First-principles data

formula; space group; case; theory; remark; result; observed
RuNiGe4; R-3m; (11-20) surface, 8.1 Å film; DFT (PBEsol); -; "mean distance to the closest neighbouring atom 2.432 Å; separation of the film's two opposite outermost atomic planes 6.175 Å; smallest interatomic separation 2.377 Å"; -
trigonal TiW2; P-3m1; (11-20) facet, slab thickness = 8.9 Å; DFT (PBEsol); -; "mean distance to the closest neighbouring atom 2.625 Å; separation of the film's two opposite outermost atomic planes 6.731 Å; smallest interatomic separation 2.592 Å"; -
trigonal ordered Cd0.5Zn0.5S0.75Se0.25; P3m1; -; PBE+D3; -; "calculated largest Eg near the Fermi energy 0.867 eV; calculated energy separation between the highest filled and lowest empty states 0.867 eV"; -
TaNbMo3; R3m; -; PET-OMat-S (machine-learned potential); -; frequency of the lowest Γ-point optical mode (negative values denote imaginary frequencies) 163.7 cm⁻¹; -
LiSbSe2; -; point defect S_Se (6-fold site) in a sheet, site fraction 1/16; DFT (PBE); doubtful: it includes the strain energy of another functional's geometry; substitutional energy -0.08 eV; -
monoclinic SbGaSe2Te; Cm; 2D slab, 1 ML; r2SCAN+D3(BJ); -; "mean distance to the closest neighbouring atom 2.683 Å; out-of-plane distance between the outermost atoms 6.533 Å; unit cell dimension a 3.956 Å; unit-cell parameter b 6.910 Å"; -
hexagonal TiSiC2; P63mc; (11-20) facet, slab thickness = 4.8 Å; DFT (PBE); -; ionization potential (IP) 3.98 eV; -
antifluorite Be2B; -; -; DFT (PBE); -; unit cell dimension a 4.570 Å; a = 4.67 Å (cubic)
hexagonal NbSe2; P63/mmc; 2D slab, 1 ML; PBE+D3(BJ); -; formation enthalpy -0.70 eV/atom; -
Au2AgSn; P-6m2; (11-20) surface, 4.2 Å film; DFT-LDA; -; "mean distance to the closest neighbouring atom 2.684 Å; separation of the film's two opposite outermost atomic planes 2.090 Å; smallest interatomic separation 2.665 Å"; -
rock-salt RbH; Fm-3m; (110) surface, 4.2 Å film; HSE06@PBE; -; calculated Eg (direct) 3.597 eV; bulk RbH (Fm-3m): band gap = 4.91 eV (powder, optical transmission)
RbHg2; Imma; -; DFT (PBEsol); -; volume per atom 33.0 Å3/atom; -
L12 AgAu3; -; -; PET-MAD-S 1.6 (machine-learned potential); -; volume per atom 17.7 Å3/atom; -
Sb; -; (0001) slab, roughly 15 Å in thickness, outermost Sb sites occupied by Sn; DFT (PBEsol); -; "mean distance to the closest neighbouring atom 2.925 Å; out-of-plane distance between the outermost atoms 12.68 Å; distance from a substituted site to the nearest host atom in the film 2.897 Å"; -
orthorhombic ordered Ta0.25Nb0.75O2; Cmmm; (010) facet, slab thickness = 3.5 Å; DFT (PBE); -; density of electronic states g(E) within roughly 0.2 eV on either side of the Fermi level 0.582 states/eV per atom; -
beta-Si3N4; P63/m; neutral point defect V_N (site 1 of 2), N-rich limit, 28-atom supercell; PET-OMat-S (machine-learned potential); -; energy of formation 4.72 eV; -
orthorhombic NiCu2; Immm; (100) facet, slab thickness = 6.2 Å; DFT (PBEsol); -; surface formation energy 2.17 J/m^2; -
trigonal Hf2TiNb3N6; P3m1; point defect O_N (site 3 of 6), 16.7% O-doped; DFT (PBE); -; density of electronic states g(E) within roughly 0.4 eV on either side of the Fermi level 0.377 states/eV per atom; -
Sn2GeSi; P3m1; (11-20) surface, 4.2 Å film, hydrogen-capped; DFT (PBEsol); -; electron affinity χ 3.08 eV; -
orthorhombic Sn3ZnO4; Pmm2; 2D slab, 1 ML; HSE06@PBE; doubtful; ionization potential (IP) 5.58 eV; -
monoclinic ordered Ti0.5Zr0.5Si2; Pm; -; DFT (r2SCAN); -; "crystallographic density Dx 4.494 g/cm³; mean distance to the closest neighbouring atom 2.530 Å; mean bond length at the Zr site for 10-fold coordination 2.807 Å"; -
rutile-type SiO2; -; (001) facet, slab thickness = 4.0 Å; MACE-MPA-0 (machine-learned potential); -; surface formation energy 2.74 J/m^2; SiO2 (phase not stated): mean surface energy = 0.287 J/m² (surface free energy in vacuo)
tetragonal ordered Hf0.5Ti0.5Si0.5Ge0.5O4; I-4m2; -; DFT (PBE); -; "mh* (harmonic average over directions) 2.219 mₑ; polycrystalline shear modulus in the Voigt-Reuss-Hill approximation 92.18 GPa; VRH-averaged elastic modulus E 241.1 GPa; single-crystal elastic constant C11 358.7 GPa; single-crystal elastic constant C12 93.89 GPa; single-crystal elastic constant C13 149.7 GPa"; -
α-Ge; -; (111) facet, H-terminated 16.3 Å slab; PBE+D3; -; electron affinity χ 4.16 eV; -